DFT results

Crystal  Space group  Method  E_f [eV atom⁻¹]  experiment
sodium copper selenide (NaCu3Se2)  C2/m  HSE06  -0.5  -
tetragonal Zn2TiO4  -  HSE06  -2.2  formation enthalpy = -2.4427 eV/atom (tetragonal, 298 K)
Ca-Au-Al compound CaAu2Al  Pnma  r²SCAN  -0.7  -
magnesium cadmium sulfide (MgCdS2)  P-4m2  r²SCAN  -1.2  -
CsCl-type ScPd  -  r²SCAN  -0.9  formation enthalpy = -178 kJ/mol (give or take 0.023, by direct synthesis calorimetry)
dysprosium magnesium sulfide (Dy4MgS7)  Cm  r2SCAN+rVV10  -2.3  -
Co-Ga compound CoGa4  R-3m  r²SCAN  -0.1  -
copper indium gallium oxide (Cu2InGaO4)  P-3m1  HSE06  -1.3  -
AgCu2SbSe4  I-42m  r²SCAN  -0.2  -
Ge2Te3  R-3  rev-vdW-DF2  0.0  -
AgMg2InSe4  Cm  r2SCAN+rVV10  -0.9  -
wurtzite LiBr  P63mc  HSE06  -1.7  LiBr (NaCl type, Fm-3m): formation enthalpy = -83.9 kcal/mol (298 K)